First-principles data

Compound, Symmetry, System, Method, Remark, Result, measured
In3AlAs4, R3m, "-2.4% biaxial strain in the (0001) plane, other dimensions held", DFT (PBEsol), -, mean NN distance 2.526 Å; shortest In–X distance (X in the first shell) 2.570 Å; longest In–neighbour distance in the first coordination sphere 2.616 Å, -
high quartz (silicon dioxide), -, "(0001) biaxial strain, ε = -1%", DFT (PBE), -, calculated band gap Eg 5.56 eV, unstrained SiO2 (phase not stated): band gap 9.0 eV (300 K)
CoPd2NiGe4, Pm, +1% biaxial strain in the (001) plane, DFT (PBEsol), -, longest Co–neighbour distance in the first coordination sphere 2.952 Å; lattice strain perpendicular to the (001) planes -1.112 %, -
monoclinic Ti2TaVC4, No. 12, -, GFN1-xTB (tight binding), -, lowest zone-centre optic mode frequency (negative when imaginary) 192.2 cm^-1, -
trigonal Te, P3221, -, DFT (PBEsol), -, isotropic shear modulus μ (Hill approximation) 23.42 GPa; isotropic Young's modulus in the Voigt–Reuss–Hill (VRH) scheme 57.80 GPa; c11 53.26 GPa; c12 12.91 GPa; c13 33.37 GPa; c33 87.96 GPa, "shear modulus 16 GPa (trigonal), Young's modulus 41.4 GPa, C11 32.7 GPa (single crystal, 295 K, sound velocity), C12 8.45 GPa (single crystal), C13 24.9 GPa (single crystal), C33 70.8 GPa (trigonal, single crystal, 298 K)"
rhombohedral Au4C3, No. 166, -, PET-MAD-S 1.6 (machine-learned potential), -, atomic volume 15.5 Å³/atom, -
orthorhombic ordered Hf0.25Zr0.75O2, No. 25, "(010) biaxial strain, ε = +1.5%", PBE0@PBE, -, calculated band gap Eg 6.85 eV, -
monoclinic Li2MoCo3O8, No. 9, -, PBE+U, -, cell length a 5.722 Å; lattice parameter b 9.921 Å; c-axis lattice parameter 9.382 Å; β angle of the conventional unit cell 90.20 degrees, -
orthorhombic ordered Ge0.5Si0.5O2, No. 65, "ε_biax = +1.5% in the (001) plane, all other strains zero", DFT (PBE), without LO-TO splitting, highest optical phonon frequency at Γ 817 cm^-1, -
cubic SrTl, No. 221, -, vdW-DF-cx, -, calculated band gap Eg 0.00 eV, -
HfTiO4, I-4m2, -, MACE-MPA-0 (machine-learned potential), -, atomic volume 13.0 Å³/atom, -
trigonal HfTi2N3, No. 164, -, DFT (PBE), -, formation energy -1.94 eV per atom, -